| Formula | Space group | Case | Method | Result | lab value |
|---|---|---|---|---|---|
| Ta<sub>2</sub>O<sub>5</sub> | Pmmn, #59 | - | PBE | a-axis lattice constant 3.871 angstrom; b 13.13 angstrom; c 3.897 angstrom | - |
| Ga3Al2P2As3 | R3m | - | PBE | a-axis lattice constant 3.993 angstrom; c 48.89 angstrom; crystallographic density D<sub>x</sub> 4.057 g/cm³; mean NN distance 2.430 angstrom; separation of the closest pair of atoms 2.392 angstrom | - |
| ordered Mg<sub>0.2</sub>Zn<sub>0.8</sub>S<sub>0.2</sub>Se<sub>0.8</sub> | R3m, #160 | substitutional Bi impurity at the Zn site (site 2 of 4), sublattice concentration 1/12 | PBEsol | a-axis lattice constant 4.033 angstrom; c 49.32 angstrom; ⟨d<sub>NN</sub>⟩ (dopant site, 4-fold coordination) 2.826 angstrom; ΔV<sub>atom</sub>/V<sub>atom</sub> 3.425 % | - |
| Ga<sub>4</sub>Al<sub>2</sub>As<sub>5</sub>Sb | P3m1, #156 | substitutional Ge impurity at the As site (site 2 of 5), sublattice concentration 1/15 | PBE | a-axis lattice constant 4.097 angstrom; c 20.46 angstrom; ⟨d<sub>NN</sub>⟩ (dopant site, 4-fold coordination) 2.461 angstrom; ΔV<sub>atom</sub>/V<sub>atom</sub> -0.164 % | - |
| ordered Sn<sub>0.5</sub>Ge<sub>0.25</sub>Si<sub>0.25</sub> | R3m, #160 | substitutional In impurity at the Sn site (next to 1 Si and 3 Sn), sublattice concentration 1/14 | PBE | a-axis lattice constant 4.278 angstrom; c 21.93 angstrom; ⟨d<sub>NN</sub>⟩ (dopant site, 4-fold coordination) 2.727 angstrom; ΔV<sub>atom</sub>/V<sub>atom</sub> -0.659 % | - |
| NiPt<sub>3</sub>Si<sub>4</sub> | Pm, #6 | - | r2SCAN | a-axis lattice constant 5.471 angstrom; b 3.546 angstrom; c 5.906 angstrom; crystallographic density D<sub>x</sub> 10.96 g/cm³; mean NN distance 2.371 angstrom; mean interatomic distance between nickel and its 10 nearest neighbouring atoms 2.584 angstrom | - |
| bcc W | - | - | LDA | a-axis lattice constant 3.143 angstrom | a = 3.165 Å (powder, X-ray diffraction standard value) |
| RbAuS | - | (100)-cut slab, thickness ≈ 10 Å | PBEsol | a-axis lattice constant 6.592 angstrom; b 8.128 angstrom; mean NN distance 2.646 angstrom; geometric thickness (center to center of the outermost atoms) 6.609 angstrom | - |